Simulation summary

PBE+D3(BJ) predicts that PtZrS2Se2 in No. 10 has a calculated density of 6.606 g/cm^3, a mean nearest-neighbour distance of 2.497 Å, a cell parameter a of 5.886 Å, a unit-cell parameter b of 3.685 Å, a c-axis lattice parameter of 5.927 Å and a ∠(a, c) of the conventional cell of 96.32 deg.

DFT (PBE) gives Hg4SeTe3 in No. 156 a calculated density of 7.414 g/cm^3, a mean nearest-neighbour distance of 2.819 Å, a cell parameter a of 4.638 Å and an average of the 4 shortest interatomic distances from the Hg site of 2.844 Å.

DFT (PBE) predicts that hexagonal SmH3O3 has a calculated density of 5.041 g/cm^3, a mean nearest-neighbour distance of 1.192 Å, a cell parameter a of 6.449 Å, a c-axis lattice parameter of 3.684 Å and an average of the 15 shortest interatomic distances from the Sm site of 2.640 Å. As measured, SmH3O3 (P63/m) has a density of 5210 kg/m³ (hexagonal) and a = 6.368, c = 3.683 Å.

DFT (PBEsol) predicts that LiPt in No. 221 has a calculated density of 13.39 g/cm^3, a mean nearest-neighbour distance of 2.534 Å, a cell parameter a of 2.926 Å and an average of the 8 shortest interatomic distances from the Pt site of 2.534 Å.

DFT (PBEsol) gives Fe2NCl in P3m1 a calculated density of 5.238 g/cm^3, a mean nearest-neighbour distance of 1.964 Å, a cell parameter a of 3.145 Å, a c-axis lattice parameter of 5.964 Å and a first-shell ⟨d⟩ at the Fe site of 1.820 Å.

r2SCAN meta-GGA gives TiNbN2 in No. 187 a calculated density of 6.791 g/cm^3, a mean nearest-neighbour distance of 2.179 Å, a cell parameter a of 2.929 Å, a c-axis lattice parameter of 5.556 Å and an average of the 6 shortest interatomic distances from the Ti site of 2.170 Å.

DFT (PBEsol) predicts that Ni4GeSi3 in No. 36 has a calculated density of 6.674 g/cm^3, a mean nearest-neighbour distance of 2.280 Å, a cell parameter a of 6.797 Å, a unit-cell parameter b of 11.18 Å, a c-axis lattice parameter of 5.127 Å and an average of the 10 shortest interatomic distances from the Ni site of 2.485 Å.

DFT (PBE) predicts that Sn2AlAgO6 in No. 123 has a calculated density of 6.067 g/cm^3, a mean nearest-neighbour distance of 2.150 Å, a cell parameter a of 3.982 Å, a c-axis lattice parameter of 8.082 Å and an average of the 6 shortest interatomic distances from the Sn site of 2.030 Å.

r2SCAN meta-GGA predicts that Hg3Cd2S3Se2 in No. 160 has a calculated density of 6.587 g/cm^3, a mean nearest-neighbour distance of 2.586 Å, a cell parameter a of 4.253 Å, a c-axis lattice parameter of 52.18 Å and an average of the 4 shortest interatomic distances from the Hg site of 2.615 Å.

DFT (PBE) gives Cd2AsBr in No. 156 a calculated density of 4.735 g/cm^3, a mean nearest-neighbour distance of 2.676 Å, a cell parameter a of 4.533 Å, a c-axis lattice parameter of 7.483 Å and an average of the 4 shortest interatomic distances from the Br site of 3.051 Å.

DFT (PBE) gives MoCoBa2O6 in No. 225 (remark: not the ground state) a calculated density of 6.544 g/cm^3, a mean nearest-neighbour distance of 2.148 Å, a cell parameter a of 8.110 Å and an average of the 6 shortest interatomic distances from the Co site of 2.107 Å. Measurements on MoCoBa2O6 (Fm-3m) find a = 8.086 Å.

DFT (PBEsol) gives NiHfGeSi in No. 6 a calculated density of 9.188 g/cm^3, a mean nearest-neighbour distance of 2.451 Å, a cell parameter a of 6.071 Å, a unit-cell parameter b of 3.003 Å, a c-axis lattice parameter of 6.701 Å and a ∠(a, c) of the conventional cell of 90.75 deg.

DFT (PBE) predicts that Sn2Zn2Ti2Zr in No. 69 has a calculated density of 7.029 g/cm^3, a mean nearest-neighbour distance of 2.756 Å, a cell parameter a of 5.597 Å, a unit-cell parameter b of 9.584 Å, a c-axis lattice parameter of 9.779 Å and an average of the 9 shortest interatomic distances from the Zn site of 2.794 Å.

PBE+D3(BJ) gives AuSbPI in P3m1 a calculated density of 7.175 g/cm^3, a mean nearest-neighbour distance of 2.548 Å, a cell parameter a of 3.729 Å, a c-axis lattice parameter of 18.32 Å and a first-shell ⟨d⟩ at the I site of 2.875 Å.

DFT (PBE) predicts that AuLi3I4 in No. 139 has a calculated density of 5.372 g/cm^3, a mean nearest-neighbour distance of 2.932 Å, a cell parameter a of 5.855 Å, a c-axis lattice parameter of 13.08 Å and a first-shell ⟨d⟩ at the I site of 3.003 Å.

PBE+D3(BJ) predicts that SiGeF8 in No. 12 (remark: doubtful) has a calculated density of 3.413 g/cm^3, a cell parameter a of 9.639 Å, a c-axis lattice parameter of 7.412 Å and a ∠(a, c) of the conventional cell of 112.7 deg.

DFT (PBE) predicts that HfZrNb2O8 in P-4m2 has a calculated density of 7.301 g/cm^3, a mean nearest-neighbour distance of 2.055 Å, a cell parameter a of 3.586 Å, a c-axis lattice parameter of 10.32 Å and an average of the 4 shortest interatomic distances from the Nb site of 2.043 Å.

rev-vdW-DF2 gives ReMoTe4 in No. 187 a calculated density of 8.606 g/cm^3, a mean nearest-neighbour distance of 2.719 Å, a cell parameter a of 3.587 Å, a c-axis lattice parameter of 13.72 Å and an average of the 3 shortest interatomic distances from the Te site of 2.719 Å.

r2SCAN meta-GGA gives Cu3PS4 in No. 4 a calculated density of 4.082 g/cm^3, a mean nearest-neighbour distance of 2.144 Å, a cell parameter a of 6.246 Å, a unit-cell parameter b of 6.413 Å, a c-axis lattice parameter of 7.105 Å and a ∠(a, c) of the conventional cell of 90.01 deg.

DFT (PBEsol) predicts that AgMg5 in No. 155 has a calculated density of 3.112 g/cm^3, a mean nearest-neighbour distance of 3.040 Å, a cell parameter a of 5.346 Å, a c-axis lattice parameter of 14.84 Å and an average of the 12 shortest interatomic distances from the Ag site of 3.060 Å.

DFT (PBE) predicts that CuPt-ordered AlGaAs2 in R3m has a calculated density of 4.328 g/cm^3, a mean nearest-neighbour distance of 2.484 Å, a cell parameter a of 4.060 Å, a c-axis lattice parameter of 19.88 Å and an average of the 4 shortest interatomic distances from the Al site of 2.482 Å.

DFT (PBEsol) predicts that AlW6SiC4 in No. 187 has a calculated density of 13.78 g/cm^3, a mean nearest-neighbour distance of 2.219 Å, a cell parameter a of 3.065 Å, a c-axis lattice parameter of 17.86 Å and a first-shell ⟨d⟩ at the W site of 2.146 Å.

DFT-LDA predicts that CdK2Se2O6 in No. 166 has a calculated density of 4.397 g/cm^3, a mean nearest-neighbour distance of 1.937 Å, a cell parameter a of 5.622 Å, a c-axis lattice parameter of 18.40 Å and an average of the 9 shortest interatomic distances from the K site of 2.889 Å. Measurements on CdK2Se2O6 (R-3m) find a = 5.697, c = 18.949 Å (298 K, diffraction).

DFT (PBE) gives WZr4C5 in R-3m a calculated density of 8.123 g/cm^3, a mean nearest-neighbour distance of 2.301 Å, a cell parameter a of 3.276 Å, a c-axis lattice parameter of 40.17 Å and an average of the 6 shortest interatomic distances from the Zr site of 2.340 Å.